With hybrid DFT (HSE06), we obtain for ordered Mg0.5Zn0.5Se (R3m) ((10-10) in-plane biaxial strain of +2.4%) an average volume per atom of 25.4 Å3/atom.
Calculations on Hf2Sn (I4/mmm) (+3% biaxial strain in the (001) plane) with DFT (r2SCAN) yield an average volume per atom of 22.5 Å3/atom.
With DFT (PBEsol), we obtain for TiV3C3 (R3m) ((0001) in-plane biaxial strain of -3%) an average volume per atom of 9.6 Å3/atom.
With hybrid DFT (HSE06), we obtain for PbRuO3 (P21/m) an average volume per atom of 13.5 Å3/atom.
Calculations on AgFeIr2 (Fm-3m) with SOGGA yield an average volume per atom of 14.0 Å3/atom.
With DFT (r2SCAN), we obtain for Ti3MoN4 (R-3m) ((0001) in-plane biaxial strain of +1%) an average volume per atom of 9.8 Å3/atom.
Calculations on ordered Cd0.8Zn0.2Se0.6S0.2Te0.2 (C2) (ordering with C2 symmetry, 40% of pairs unlike) with hybrid DFT (HSE06) yield an average volume per atom of 28.1 Å3/atom.
Calculations on TaNb2MoS8 (Pmm2) (under 1.5 GPa pressure) with r²SCAN+D3(BJ) yield an average volume per atom of 18.6 Å3/atom.
Calculations on InGaPSb (R3m) with DFT (PBEsol) yield an average volume per atom of 27.0 Å3/atom.
With hybrid DFT (HSE06), we obtain for Co6Mg3Al2Si (Immm) (under 4.5 GPa pressure) an average volume per atom of 11.3 Å3/atom.
With PET-OMat-S (machine-learned potential), we obtain for BaPtGe (P213) (-3% biaxial strain in the (001) plane) an average volume per atom of 26.5 Å3/atom. As measured, unstrained BaPtGe (P213) has a volume of 25.59 Å³/atom (diffraction).
With PET-MAD-S 1.6 (machine-learned potential), we obtain for Mg2SnCdSe4 (C2/m) ((010) in-plane biaxial strain of +1.5%) an average volume per atom of 23.3 Å3/atom.
Calculations on CrCu5 (Cmmm) with PET-OMat-S (machine-learned potential) yield an average volume per atom of 12.3 Å3/atom.
With PET-OMAD-S (machine-learned potential), we obtain for β-Y2NCl3 (C2/m) (+1.2% uniaxial strain along [010]) an average volume per atom of 22.2 Å3/atom. Experiment gives unstrained Y2NCl3 (C2/m) a volume of 21.86 Å³/atom (diffraction).
Calculations on NiSeTe (P213) with SOGGA yield an average volume per atom of 18.3 Å3/atom.
With DFT (PBEsol), we obtain for HfInSe2 (R-3m) an average volume per atom of 26.2 Å3/atom.